Simulation summary

* Si7C in Pmm2: LAK average volume per atom 17.5 Å3/atom
* ordered Si0.5Ge0.5 in #186: DFT (LDA) average volume per atom 20.6 Å3/atom
* ZnHg3PbTe5 in #160: r2SCAN+SOC average volume per atom 36.0 Å3/atom
* La3AuGa2 in P4/mmm, -0.75% biaxial strain in the (001) plane: DFT-HSE06 average volume per atom 27.0 Å3/atom
* Pt5Cd in P4/mmm: OFR2 average volume per atom 15.6 Å3/atom
* γ-MoC, +1% (0001) biaxial strain: DFT-r2SCAN average volume per atom 10.5 Å3/atom
* Cs2TeCl2Br4 in #139: PET-OMat-S (machine-learned potential) average volume per atom 39.1 Å3/atom
* Mn2Ni3Co in #156: HSEsol (remark: doubtful: the cell isn't fully relaxed) average volume per atom 12.7 Å3/atom
* PtPdGe in #216: DFT (LDA) average volume per atom 15.8 Å3/atom
* GaAl2BAs4 in R3m: HSE12 average volume per atom 20.5 Å3/atom
* ordered Sn0.25Ge0.125Si0.625 in #111: SevenNet-0 (machine-learned potential) average volume per atom 23.8 Å3/atom
* NbTi2B2 in #127: DFT-HSE06 average volume per atom 11.9 Å3/atom
* ZrScP2 in #141: PET-OMAD-S (machine-learned potential) average volume per atom 17.9 Å3/atom
* Ga5In2N7 in #119: DFT-r2SCAN average volume per atom 12.5 Å3/atom
* Na3As in #194: WC average volume per atom 25.1 Å3/atom [experiment: volume 25.17 Å³/atom (diffraction)]
* SnZnP2 in #115, at a pressure of 2 GPa: DFT (LDA) average volume per atom 21.1 Å3/atom
* Nb2WVC4 in Cm: DFT-r2SCAN average volume per atom 10.7 Å3/atom
* InAuO2 in #166: LDA+U average volume per atom 14.2 Å3/atom
* TiRu2Pt2Al3 in P4mm: r2SCAN+SOC average volume per atom 14.1 Å3/atom
* Ga2Al2N3As in #8: r2SCAN+SOC average volume per atom 13.3 Å3/atom
* Ga2InSe2 in #160: DFT-HSE06 average volume per atom 23.5 Å3/atom
* Rh2FeMn3 in #123: SevenNet-0 (machine-learned potential) average volume per atom 12.5 Å3/atom
* PdTi2N in #194: mBEEF average volume per atom 12.5 Å3/atom
* ZnLiCsF6 in #149: DFT-r2SCAN average volume per atom 16.4 Å3/atom
* MgCsRbBr3Cl in #44: vdW-DF2 average volume per atom 35.7 Å3/atom
* B20 RuGe in P213, -1% uniaxial strain along [001]: SOGGA average volume per atom 13.9 Å3/atom
* Sn4SSe2Te in #10: DFT-PBEsol average volume per atom 26.9 Å3/atom
* 3R-NbSe2 in R3m, -1.5% uniaxial strain along [11-20]: DFT (LDA) average volume per atom 20.2 Å3/atom [experiment: unstrained NbSe2 (R3m): volume 21.62 Å³/atom (diffraction)]
* wurtzite CdS in #186, [11-20] axis strained uniaxially by +1%: vdW-DF-C09 average volume per atom 25.3 Å3/atom [experiment: unstrained CdS (P63mc): volume 25.12 Å³/atom (diffraction)]
* Na2Zn2GeSn in P-6m2: DFT-HSE06 average volume per atom 21.2 Å3/atom
* Al4AgSi in #123: PET-OMat-S (machine-learned potential) average volume per atom 18.5 Å3/atom
* ordered Al0.5In0.5N in #115: PET-OMAD-S (machine-learned potential) average volume per atom 12.8 Å3/atom